First-principles data

With r²SCAN+D3(BJ), we obtain for Hf2SnS2Se4 (space group P3m1) (-1.5% biaxial strain in the (0001) plane) a lowest optical phonon at the zone centre (negative if imaginary) of 17.58 cm⁻¹.
Calculations on Cs2SrMgBi2 (space group P-4m2) with PBE0 yield a lowest optical phonon at the zone centre (negative if imaginary) of 39.05 cm⁻¹.
Calculations on FrCsAgGaCl6 (space group F-43m) with DFT (PBEsol) yield a shear modulus (Hill average) of 12.48 GPa, a Young's modulus (Hill average) of 33.38 GPa, an elastic constant C11 of 47.20 GPa, an elastic constant C12 of 27.58 GPa and an elastic constant C44 of 14.67 GPa.
With PET-OMat-S (machine-learned potential), we obtain for YZn3Co2 (space group Cmmm) a lowest optical phonon at the zone centre (negative if imaginary) of 20.60 cm⁻¹.
With SevenNet-0 (machine-learned potential), we obtain for LaScO2 (space group R-3m) (external pressure of 12 GPa) a volume of 17.8 Å³/atom.
Calculations on W2Ti3C5 (space group P-6m2) with DFT (PBEsol) yield a formation energy of -0.23 eV/atom.
Calculations on Zn2In3AlO8 (space group R-3m) with DFT (PBEsol) yield a shear modulus (Hill average) of 67.91 GPa, a Young's modulus (Hill average) of 178.0 GPa, an elastic constant C11 of 251.7 GPa, an elastic constant C12 of 114.5 GPa and an elastic constant C13 of 101.5 GPa.
Calculations on Ba3Y2S6 (space group I4/mmm) with DFT (r2SCAN) yield a formation energy of -2.38 eV/atom.
With hybrid DFT (HSE06), we obtain for RbBaSbCl6 (space group P312) a computed smallest direct gap of 4.500 eV.
Calculations on zinc-blende GaSb (space group F-43m) (+2.25% shear strain between [110] and [001]) with vdW-DF2 (remark: without LO-TO splitting) yield a highest zone-center phonon of 186 cm-1. When GaSb (F-43m) is measured, the highest zone-centre phonon is 226 cm⁻¹ (by Raman scattering, on a bulk sample).
Calculations on SrSnC (space group P4/nmm) (in the SrSnN lattice) with hybrid DFT (HSE06) yield a computed band gap of 0.00 eV.
Calculations on fluorite CaF2 (relaxed from the fluorite structure) with MS-PBEl yield a formation energy of -3.85 eV/atom. When CaF2 (Fm-3m) is measured, the formation enthalpy is -1219.6 kJ/mol (fluorite, 298.15 K).
With DFT (PBEsol), we obtain for Cs2KMoBrF5 (space group I4mm) ((001) biaxial strain, ε = -3%) a lowest optical phonon at the zone centre (negative if imaginary) of 54.64 cm⁻¹.
With DFT (r2SCAN), we obtain for ZrNbRu2 (space group P4/mmm) a formation energy of -0.46 eV/atom.
With DFT (PBEsol), we obtain for SrCaAu2P2 (space group Imm2) a volume of 21.4 Å³/atom.
With MACE-MPA-0 (machine-learned potential), we obtain for SnSiGe2 (space group P-4m2) (at 2 GPa) a volume of 24.2 Å³/atom.
With DFT (PBEsol), we obtain for SnSiGe5C (space group Cm) a shear modulus (Hill average) of 47.42 GPa, a Young's modulus (Hill average) of 118.3 GPa, a highest zone-centre vibration of the computed cell of 628.5 cm⁻¹, an energy of mixing from SnSi6C and SnGe6C in the Cm structure of 16.35 meV/atom, a Poisson's ratio (Hill average) of 0.248 and a Vickers hardness (empirical estimate) of 7.160 GPa.
With DFT (PBEsol), we obtain for MgZn7SSe7 (space group P3m1) a lowest optical phonon at the zone centre (negative if imaginary) of 22.77 cm⁻¹, a mean electronic relative permittivity of 6.775, a mean lattice thermal conductivity at 300 K of 10.78 W/(m K), a lattice thermal conductivity across the c axis at 300 K of 11.96 W/(m K), a lattice thermal conductivity along the c axis at 300 K of 8.422 W/(m K) and a mean lattice thermal conductivity at 300 K with a single isotope of each element of 11.22 W/(m K).
With hybrid DFT (HSE06), we obtain for ScAuF4 (space group P4/mmm) a computed smallest direct gap of 2.878 eV.
Calculations on CoAu2CuSn2 (space group Immm) (-1.5% strain applied along the [100] axis) with hybrid DFT (HSE06) (remark: not the ground state) yield a magnetic moment of 0.32 μB/atom.
Calculations on MgZn4S4Se (space group R3m) with hybrid DFT (HSE06) yield a computed band gap of 2.80 eV.
With revPBE0, we obtain for Rb2NaKH4 (space group Cmmm) a computed smallest direct gap of 4.575 eV, a shear modulus (Hill average) of 7.25 GPa, a Young's modulus (Hill average) of 17.85 GPa, a Poisson's ratio (Hill average) of 0.232, a longitudinal speed of sound in a polycrystal of 3.212 km/s and a transverse speed of sound in a polycrystal of 1.898 km/s.
With GFN1-xTB (tight binding), we obtain for ordered PbSe0.5Te0.5 (space group Pmm2) (+1.6% strain applied along the [010] axis) a volume of 29.3 Å³/atom.
With PET-OMAD-S (machine-learned potential), we obtain for Sr2Pd2Ag (space group C2/m) a volume of 23.5 Å³/atom.
With rev-vdW-DF2+U+SOC, we obtain for GdIr2Si2 (space group I4/mmm) (-1% biaxial strain in the (001) plane) a magnetic moment of 0.00 μB/atom.
Calculations on rutile-type IrO2 (+1% strain applied along the [100] axis) with DFT (r2SCAN) yield a density of states within about 0.2 eV of the Fermi level of 0.480 states/eV per atom, an energy relative to the unstrained cell of 0.347 meV/atom and a uniaxial stress, positive in tension of 1.052 GPa.
Calculations on CsPbBiF6 (space group P312) with DFT (PBEsol) yield an electron effective mass of 0.80 m_e.
Calculations on MgAg4Zn2Ga (space group P4/mmm) with r²SCAN+SOC yield a formation energy of -0.05 eV/atom.
With DFT (r2SCAN), we obtain for CdZn4S2Te3 (space group R3m) (-0.8% biaxial strain in the (10-10) plane) an energy relative to the unstrained cell of 1.033 meV/atom and a mean in-plane stress, positive in tension of -0.799 GPa.
With rev-vdW-DF2, we obtain for Cs6OPo2 (space group P-3m1) (remark: doubtful: it includes the strain energy of another functional's geometry) a formation energy of -1.07 eV/atom.
With LMBJ, we obtain for Cu2SiS3 (space group Cmc2_1) a computed smallest direct gap of 1.794 eV. Measurements on Cu2SiS3 (Cc) find a band gap of 2.56 eV (powder).
With DFT (PBEsol), we obtain for Be2Cd2SeTe3 (space group Amm2) a volume of 26.2 Å³/atom.